{"compound": "Pb3Cd3S2Se4", "space_group": "P-3m1", "method": "HSE", "atomic volume [A^3/atom]": 25.1}
{"compound": "Sc4Se3Te3", "space_group": "R-3m", "system": "+1.5% (0001) biaxial strain", "method": "HSE06+D3", "atomic volume [A^3/atom]": 27.9}
{"compound": "C7H5Br2NO2", "space_group": "P-1", "method": "r²SCAN+D3(BJ)", "atomic volume [A^3/atom]": 12.0, "expt.": "volume = 12.35 Å³/atom (293 K, diffraction)"}
{"compound": "Ca2Ir4ZnSi3", "space_group": "P-4m2", "method": "TM", "atomic volume [A^3/atom]": 16.7}
{"compound": "Y2BiO2", "space_group": "I4/mmm", "system": "+2.4% strain applied along the [100] axis", "method": "GGA-PBEsol", "atomic volume [A^3/atom]": 19.8}
{"compound": "RhPtNiGa", "space_group": "F-43m", "system": "+2.25% biaxial strain in the (110) plane", "method": "GGA-PBEsol", "atomic volume [A^3/atom]": 13.5}
{"compound": "Ti3NbCoAl5", "space_group": "P4mm", "system": "-1% strain applied along the [001] axis", "method": "GGA-PBEsol", "atomic volume [A^3/atom]": 14.9}
{"compound": "MgAgGaSe3", "space_group": "Cm", "method": "PET-OMat-S+D3(BJ) (machine-learned potential)", "atomic volume [A^3/atom]": 25.1}
{"compound": "Zr2Co2Sn", "space_group": "P4/mbm", "system": "+3% strain applied along the [001] axis", "method": "BEEF-vdW", "atomic volume [A^3/atom]": 17.3}
{"compound": "InSe2", "space_group": "P1", "method": "LAK", "atomic volume [A^3/atom]": 31.7}
{"compound": "GaInAl2N4", "space_group": "C2/m", "system": "+1.5% uniaxial strain along [001]", "method": "r²SCAN", "atomic volume [A^3/atom]": 9.8}
{"compound": "Fe3Ir5", "space_group": "P2/m", "method": "MACE-MPA-0 (machine-learned potential)", "atomic volume [A^3/atom]": 13.7}
{"compound": "BaPbTa2O6", "space_group": "P4/mmm", "method": "r²SCAN+rVV10", "atomic volume [A^3/atom]": 13.4}
{"compound": "Sn3Ge2Pb7", "space_group": "P3m1", "method": "PET-OMat-S (machine-learned potential)", "atomic volume [A^3/atom]": 38.4}
{"compound": "BaCuZn2", "space_group": "Cmcm", "method": "r²SCAN", "atomic volume [A^3/atom]": 22.7}
{"compound": "hafnium(IV) telluride (HfTe2)", "space_group": "P63mc", "system": "-1.6% (0001) biaxial strain", "method": "rev-vdW-DF2", "atomic volume [A^3/atom]": 29.8}
{"compound": "Ni2AuIn2", "space_group": "P3m1", "system": "P = 8 GPa", "method": "r²SCAN+SOC", "atomic volume [A^3/atom]": 15.9}
{"compound": "Y5Sc3As2P6", "space_group": "R-3m", "method": "PET-OMAD-S+D3(BJ) (machine-learned potential)", "atomic volume [A^3/atom]": 20.2}
{"compound": "Rh2VAl", "space_group": "Fm-3m", "method": "PET-OMat-S (machine-learned potential)", "atomic volume [A^3/atom]": 13.9}
{"compound": "Sc2C3N6", "space_group": "R-3c", "system": "P = 10 GPa", "method": "HSE", "atomic volume [A^3/atom]": 12.0}
{"compound": "Zn2InSb2", "space_group": "I4/mmm", "method": "vdW-DF3-opt1", "atomic volume [A^3/atom]": 24.2}
{"compound": "Pb2SeS3", "space_group": "Pmc21", "method": "r²SCAN", "atomic volume [A^3/atom]": 24.7}
{"compound": "Ge3Se", "space_group": "Cmcm", "method": "GGA-PBEsol", "atomic volume [A^3/atom]": 19.9}
{"compound": "Ti6NiAl", "space_group": "Pm-3", "method": "PET-OMat-S (machine-learned potential)", "atomic volume [A^3/atom]": 15.9}
{"compound": "Zn5STe4", "space_group": "R-3m", "method": "GGA-PBEsol", "atomic volume [A^3/atom]": 21.3}
{"compound": "Nb7Cu", "space_group": "I4/mmm", "method": "PET-OMAD-S (machine-learned potential)", "atomic volume [A^3/atom]": 16.9}
{"compound": "ferroelectric orthorhombic hafnium dioxide", "system": "-2.25% strain applied along the [001] axis", "method": "GGA-PBEsol", "atomic volume [A^3/atom]": 10.9, "expt.": "unstrained HfO2 (P21/c): volume = 11.53 Å³/atom (diffraction)"}
{"compound": "Sr4As2ClBr", "space_group": "P1", "method": "GGA-PBEsol", "remark": "doubtful: it relaxed to a cell whose proportions differ from the given one's by over 8%", "atomic volume [A^3/atom]": 31.2}
{"compound": "Sc2Fe2Al", "space_group": "Immm", "method": "r²SCAN", "atomic volume [A^3/atom]": 17.0}
{"compound": "Ag3Co3Al", "space_group": "R3m", "system": "NM calculation", "method": "GGA-PBEsol", "atomic volume [A^3/atom]": 13.4}
{"compound": "Cd3Zn2Te4Se", "space_group": "Cm", "system": "P = 6 GPa", "method": "PET-OMat-S (machine-learned potential)", "atomic volume [A^3/atom]": 28.6}
{"compound": "CaCdO2", "space_group": "P4/nmm", "method": "GGA-PBEsol", "atomic volume [A^3/atom]": 13.2}